| compound | symmetry | case | measured | method | cell volume per atom [A^3/atom] |
|---|---|---|---|---|---|
| LuHAt2 | P63/mmc | at 4 GPa | - | r2SCAN+D3(BJ) | 24.5 |
| Mg3Pd6AgAu2 | C2/m | - | - | DFT-PBEsol | 15.5 |
| In4NPAs2 | I-4 | - | - | hybrid DFT (HSE06) | 23.7 |
| BaLaTe2 | C2/m | - | - | hybrid DFT (HSE06) | 37.8 |
| mohite (dicopper tin trisulfide) | - | at 3 GPa | Cu2SnS3 (Cc) at ambient pressure: volume 20.11 Å³/atom (diffraction) | HISS | 19.3 |
| ZrHfMo | P3m1 | - | - | r2SCAN+rVV10 | 19.5 |
| BaMn2Bi2 | I4/mmm | at 1 GPa | - | DFT (r2SCAN) | 29.2 |
| EuGe2-type barium disilicide | - | +1.5% biaxial strain in the (0001) plane | unstrained BaSi2 (P-3m1): volume 25.20 Å³/atom (diffraction) | PBEsol+D3 | 24.5 |
| Ta2W | I4/mmm | - | - | DFT (LDA) | 16.5 |
| SnHfO3 | R3m | - | - | DFT (r2SCAN) | 14.2 |
| GdYIr3Ga | R3m | at 12 GPa | - | DFT-PBEsol | 16.6 |
| lithium tetracyanoborate (LiBC4N4) | P-43m | - | - | DFT (r2SCAN) | 16.5 |